Computed values

BeIn2SnAs2P2 in C2, at 1 GPa by HISS+SOC → calculated direct gap Eg,dir 1.718 eV
cubic magnesium hexafluorotitanate (MgTiF6) in Fm-3m, #225 by PBEsol+U → calculated direct gap Eg,dir 4.951 eV
trigonal CdSrS2O8 in P-3m1, #164 by PBEsol → calculated direct gap Eg,dir 4.117 eV
tetragonal MgB2SiN4 in I-42m, #121 by HISS → calculated direct gap Eg,dir 5.106 eV
KMgRhCl6 in P312, on the lattice of RbMgRhCl6 by r2SCAN → calculated direct gap Eg,dir 2.287 eV
rhombohedral Lu4Ba3O9 in R3, #146, under uniaxial strain of -0.75% in the [1-100] direction by DD-r2SCANH → calculated direct gap Eg,dir 6.070 eV; vs lab value: unstrained Lu4Ba3O9 (R3): band gap = 5.64 eV (powder, diffuse reflectance)
tetragonal Ga2CuAuTe4 in I-42m, #121 by HSE06 → calculated direct gap Eg,dir 0.346 eV, harmonic mean of the directional hole effective masses 0.108 mₑ
GaTaO4 in F-43m by LDA → calculated direct gap Eg,dir 4.746 eV